Within HSE06, Sc2S2Te (space group Immm) (-1.5% biaxial strain in the (001) plane) is found to have a cell parameter a of 3.848 Å, a cell parameter along the b axis of 5.014 Å, a lattice parameter c of 12.79 Å, a theoretical density of 3.791 g/cm^3, an average nearest-neighbor distance of 2.607 Å and a minimum distance from Te to its nearest neighbors of 2.891 Å.
Co5NiCu (space group I4mm) was studied in SevenNet-0 (machine-learned potential), where its volume per atom equals 11 A^3/atom.
Ba2Pd3As3 (space group Immm) was studied in HSE06, where its computed band gap equals 0.0 eV.
Within SevenNet-l3i5 (machine-learned potential), argentous oxide (Ag2O) (space group Imma) is found to have a volume per atom of 17 A^3/atom. Experimentally, Ag2O (Pn-3m) has a volume of 17.98 Å³/atom (diffraction).
Within SevenNet-l3i5 (machine-learned potential), BiInF6 (space group P3) (remark: doubtful: it relaxed to a cell whose proportions differ from the given one's by over 8%) is found to have a Voigt–Reuss–Hill shear modulus of 14.85 GPa, a modulus of elasticity (Hill average) of 31.74 GPa, a largest normal-mode wavenumber at the simulation cell's Brillouin-zone center of 543.8 1/cm, a ΔE relative to the R-3 configuration of 2.153 meV/atom, a Poisson's ratio (Voigt–Reuss–Hill average) of 0.068 and a longitudinal wave speed c_L in a polycrystal of 2.584 km s⁻¹.
Pb2CdSn2S5 (space group R-3m) was studied in HSE06, where its cell parameter a equals 4.112 Å, its lattice parameter c equals 50.10 Å, its theoretical density equals 6.277 g/cm^3 and its average nearest-neighbor distance equals 2.884 Å.
Within HSE06, Mg4CuGa (space group I422) is found to have a computed band gap of 0.0 eV.
Ta3NiO8 (space group Cm) was studied in MACE-MPA-0 (machine-learned potential), where its softest optical mode frequency at q = 0 (negative if unstable) equals 45.20 1/cm.
Within r2SCAN-L, Pd3Ga (space group Pm-3m) is found to have a volume per atom of 15 A^3/atom.
Within PBEsol, Sr2WAgO6 (space group C2/m) (+3.6% uniaxial strain along [001]) is found to have a computed band gap of 0.0 eV.
Within SevenNet-0 (machine-learned potential), MnRhCoAl (space group F-43m) is found to have a longitudinal wave speed c_L in a polycrystal of 5.937 km s⁻¹, a transverse sound velocity v_t of the polycrystalline aggregate of 2.601 km s⁻¹ and an elastic Debye temperature θ_D of 372.2 K.
BaCoSe2O8 (space group R-3) (spins up-up-down) was studied in LDA+U, where its largest local spin magnetic moment μ_spin equals 2.707 Bohr magnetons and its E − E(parallel-spin start) equals 0.473 meV per Co atom.
Lu3O (space group P63/mcm) (-1.6% biaxial strain in the (10-10) plane) was studied in PET-OMat-S (machine-learned potential), where its volume per atom equals 21 A^3/atom.
Within LDA, InGaCl6 (space group C2) is found to have an onset of the high-absorption region (α ≥ 10/μm) of 4.114 eV, a reflectivity at 589 nm of 13.02 %, a real part of the complex refractive index at 589 nm of 2.129, an extinction coefficient k at 589 nm of 0.000, a real part of the complex refractive index at 193 nm of 2.507 and an extinction coefficient k at 193 nm of 0.468.
Ga4Se3S (space group P63mc) (at 6 GPa) was studied in r2SCAN+D3(BJ), where its hole effective mass (harmonic mean over directions) equals 0.290 mₑ.
CoRhAl (space group F-43m) was studied in PET-OMat-S (machine-learned potential), where its Voigt–Reuss–Hill shear modulus equals 19.40 GPa, its modulus of elasticity (Hill average) equals 55.52 GPa, its elastic stiffness c11 equals 154.6 GPa, its elastic stiffness c12 equals 123.6 GPa, its elastic stiffness c44 equals 22.51 GPa and its Poisson's ratio (Voigt–Reuss–Hill average) equals 0.431.
Within MACE-MPA-0 (machine-learned potential), NbCr4Al3 (space group P4/mmm) is found to have a compression modulus of 130 GPa.
TaRuFeTl (space group F-43m) was studied in N12, where its elastic stiffness c44 equals 91.40 GPa, its Poisson's ratio (Voigt–Reuss–Hill average) equals 0.321, its longitudinal wave speed c_L in a polycrystal equals 4.747 km s⁻¹, its transverse sound velocity v_t of the polycrystalline aggregate equals 2.437 km s⁻¹ and its elastic Debye temperature θ_D equals 327.5 K.
Hf4ZrAg5 (space group P4/mmm) was studied in HSE12s, where its volume per atom equals 20 A^3/atom.
Within r²SCAN, AuCuGaAl (space group F-43m) is found to have an E_f of 0.0 eV/atom.
D03 triiron aluminide (+1.5% uniaxial strain along [110]) was studied in HSEsol, where its density of states within about 0.2 eV of the Fermi energy equals 0.355 states/eV per atom, its degree of spin polarisation around E_F equals -32.24 % and its largest local spin magnetic moment μ_spin equals 2.881 Bohr magnetons. When unstrained Fe3Al (Fm-3m) is measured, the ordered moment is 1.46 μB (for Fe, Fe II site, average).
Within OFR2, neptunium(IV) bromide (NpBr4) (space group I41/amd) is found to have a net magnetization of 0.6 μB per atom.
LuSbO4 (space group P2/c) was studied in SevenNet-l3i5 (machine-learned potential), where its compression modulus equals 135 GPa.
double perovskite Ba2MgUO6 was studied in HSE06, where its computed direct band gap equals 4.000 eV.